Simulation summary

trigonal BaSi2 [P-3m1], -2% uniaxial strain along [1-100]
functional: r2SCAN meta-GGA
lattice constant a: 4.000 Å
lattice constant c: 5.402 Å
density: 4.236 g/cm³
mean distance to the nearest neighbour: 2.709 Å
shortest distance from Si to its first shell of neighbours: 2.412 Å
longest distance from Si to its first shell of neighbours: 2.433 Å
lab value: BaSi2 (high-pressure form, EuGe2 type, P-3m1): density = 4.26 g/cm³; unstrained BaSi2 (P-3m1): a = 4.061, c = 5.293 Å (polycrystal, powder XRD)

orthorhombic Cd4OS3 [#31], uniaxial strain ∥ [100]: -3%
functional: HSE06 hybrid DFT
lattice constant a: 7.820 Å
lattice constant b: 7.077 Å
lattice constant c: 6.578 Å
density: 5.126 g/cm³
mean distance to the nearest neighbour: 2.335 Å
shortest distance from O to its first shell of neighbours: 2.211 Å

Sc3In2N5 [Immm], +1.5% biaxial strain in the (100) plane
functional: r2SCAN meta-GGA
lattice constant a: 3.208 Å
lattice constant b: 4.650 Å
lattice constant c: 16.32 Å
density: 5.930 g/cm³
mean distance to the nearest neighbour: 2.265 Å
shortest distance from Sc to its first shell of neighbours: 2.221 Å

monoclinic VFe5S8 [#6], under an applied pressure of 5 GPa
functional: r2SCAN meta-GGA
lattice constant a: 8.477 Å
lattice constant b: 3.189 Å
lattice constant c: 8.594 Å
density: 4.773 g/cm³
mean distance to the nearest neighbour: 2.189 Å
shortest distance from V to its first shell of neighbours: 2.188 Å

hexagonal FeCoPt2Ni2 [#187], under an applied pressure of 2 GPa
functional: DFT (PBEsol)
lattice constant a: 4.045 Å
lattice constant c: 5.178 Å
density: 14.08 g/cm³
mean distance to the nearest neighbour: 2.416 Å
shortest distance from Ni to its first shell of neighbours: 2.336 Å
longest distance from Ni to its first shell of neighbours: 2.673 Å

monoclinic Sr2NiPdSe4 [#12]
functional: r2SCAN meta-GGA
lattice constant a: 10.47 Å
lattice constant b: 6.962 Å
lattice constant c: 5.570 Å
density: 5.368 g/cm³
mean distance to the nearest neighbour: 2.568 Å
β of the conventional cell: 91.32 °

rhombohedral La2GeI2 [#166]
functional: rev-vdW-DF2
lattice constant a: 4.455 Å
lattice constant c: 32.37 Å
density: 5.411 g/cm³
mean distance to the nearest neighbour: 3.160 Å
shortest distance from I to its first shell of neighbours: 3.293 Å
longest distance from I to its first shell of neighbours: 3.293 Å
lab value: a = 4.465, c = 32.591 Å (diffraction)

orthorhombic CClN [#59], under an applied pressure of 1.5 GPa
functional: HSE06+D3
lattice constant a: 3.672 Å
lattice constant b: 5.408 Å
lattice constant c: 5.568 Å
density: 1.846 g/cm³
mean distance to the nearest neighbour: 1.304 Å
lab value: CClN (Pmmn): a = 3.977, b = 5.684, c = 5.74 Å (diffraction, on the paper's own axes)

SmNiRuGe2 [I-4m2], at 3 GPa
functional: DFT (PBEsol)
lattice constant a: 3.990 Å
lattice constant c: 10.43 Å
density: 9.107 g/cm³
mean distance to the nearest neighbour: 2.527 Å
shortest distance from Sm to its first shell of neighbours: 3.110 Å
longest distance from Sm to its first shell of neighbours: 3.283 Å

C4SeS5 [Pc], at 2 GPa
functional: r2SCAN+D3(BJ)
lattice constant a: 3.796 Å
lattice constant b: 10.70 Å
lattice constant c: 8.812 Å
density: 2.728 g/cm³
mean distance to the nearest neighbour: 1.641 Å
mean distance from the Se site to its first shell of neighbours: 1.794 Å

Hf2Sn3S4Se6 [P3m1], +0.75% biaxial strain in the (0001) plane
functional: r2SCAN+D3(BJ)
lattice constant a: 3.763 Å
lattice constant c: 30.36 Å
density: 5.867 g/cm³
mean distance to the nearest neighbour: 2.638 Å
shortest distance from Hf to its first shell of neighbours: 2.567 Å
longest distance from Hf to its first shell of neighbours: 2.667 Å

Ti5B6 [Cmmm]
functional: r2SCAN meta-GGA
lattice constant a: 3.041 Å
lattice constant b: 22.23 Å
lattice constant c: 3.267 Å
density: 4.574 g/cm³
mean distance to the nearest neighbour: 2.043 Å

triclinic RbKAg2Cl6 [#2], under an applied pressure of 2 GPa
functional: r2SCAN meta-GGA
lattice constant a: 3.990 Å
lattice constant b: 8.050 Å
lattice constant c: 8.591 Å
density: 3.603 g/cm³
mean distance to the nearest neighbour: 2.513 Å
shortest distance from K to its first shell of neighbours: 2.957 Å

Li3N [P6/mmm], +2.4% biaxial strain in the (0001) plane
functional: DFT (PBEsol)
lattice constant a: 3.696 Å
lattice constant c: 3.840 Å
density: 1.273 g/cm³
mean distance to the nearest neighbour: 2.027 Å
shortest distance from N to its first shell of neighbours: 1.920 Å
longest distance from N to its first shell of neighbours: 2.134 Å
lab value: unstrained Li3N (P6/mmm): a = 3.658, c = 3.873 Å (time-of-flight powder neutron diffraction), density = 1.27 g/cm³

tetragonal BaCu2O2 [#141], uniaxial strain ∥ [001]: +2%
functional: HSE06 hybrid DFT
lattice constant a: 5.700 Å
lattice constant c: 10.27 Å
density: 5.903 g/cm³
mean distance to the nearest neighbour: 2.012 Å
shortest distance from Cu to its first shell of neighbours: 1.846 Å
longest distance from Cu to its first shell of neighbours: 1.846 Å
lab value: unstrained BaCu2O2 (I41/amd): a = 5.722, c = 10.064 Å (diffraction)

monoclinic CaCoS2O8 [#12], uniaxial strain ∥ [100]: -0.5%
functional: HSE06 hybrid DFT
lattice constant a: 8.045 Å
lattice constant b: 5.232 Å
lattice constant c: 7.127 Å
density: 3.226 g/cm³
mean distance to the nearest neighbour: 1.581 Å
shortest distance from O to its first shell of neighbours: 1.446 Å

trigonal Hf3ZrIn2C2 [#156]
functional: r2SCAN meta-GGA
lattice constant a: 3.322 Å
lattice constant c: 14.85 Å
density: 10.30 g/cm³
mean distance to the nearest neighbour: 2.486 Å

trigonal Mn2Ir3Ge [#164], under an applied pressure of 6 GPa
functional: r2SCAN meta-GGA
lattice constant a: 4.254 Å
lattice constant c: 5.227 Å
density: 15.39 g/cm³
mean distance to the nearest neighbour: 2.597 Å
mean distance from the Ir site to its 8 nearest neighbours: 2.608 Å

monoclinic Si7C [#6]
functional: r2SCAN meta-GGA
lattice constant a: 6.034 Å
lattice constant b: 3.622 Å
lattice constant c: 6.332 Å
density: 2.503 g/cm³
mean distance to the nearest neighbour: 2.136 Å
β of the conventional cell: 90.40 °

monoclinic Mg2Cd2HgTe5 [#8], (001) biaxial strain, ε = +2%
functional: r2SCAN meta-GGA
lattice constant a: 15.57 Å
lattice constant b: 4.716 Å
lattice constant c: 11.25 Å
density: 5.242 g/cm³
mean distance to the nearest neighbour: 2.824 Å
shortest distance from Cd to its first shell of neighbours: 2.848 Å

triclinic C16H10HgN4O2 [#2]
functional: HSE06+D3
lattice constant a: 4.638 Å
lattice constant b: 7.415 Å
lattice constant c: 10.73 Å
density: 2.344 g/cm³
mean distance to the nearest neighbour: 1.196 Å
lab value: a = 4.555, b = 7.537, c = 10.635 Å (single crystal, 85 K, single-crystal X-ray diffraction, on the paper's own axes)

tetragonal ScTa2Ga4 [#139]
functional: r2SCAN meta-GGA
lattice constant a: 6.599 Å
lattice constant c: 5.497 Å
density: 9.513 g/cm³
mean distance to the nearest neighbour: 2.684 Å
shortest distance from Ga to its first shell of neighbours: 2.619 Å
longest distance from Ga to its first shell of neighbours: 2.912 Å

rhombohedral BaCu4As2 [#166], (0001) biaxial strain, ε = +1.6%
functional: r2SCAN meta-GGA
lattice constant a: 4.258 Å
lattice constant c: 24.49 Å
density: 7.014 g/cm³
mean distance to the nearest neighbour: 2.573 Å
shortest distance from Cu to its first shell of neighbours: 2.421 Å
longest distance from Cu to its first shell of neighbours: 3.119 Å
lab value: unstrained BaCu4As2 (R-3m): a = 4.234, c = 24.475 Å (diffraction)

orthorhombic Mn3AlB4 [#47], (001) biaxial strain, ε = -2%
functional: DFT (PBEsol)
lattice constant a: 2.739 Å
lattice constant b: 2.859 Å
lattice constant c: 8.229 Å
density: 6.057 g/cm³
mean distance to the nearest neighbour: 1.938 Å
shortest distance from B to its first shell of neighbours: 1.716 Å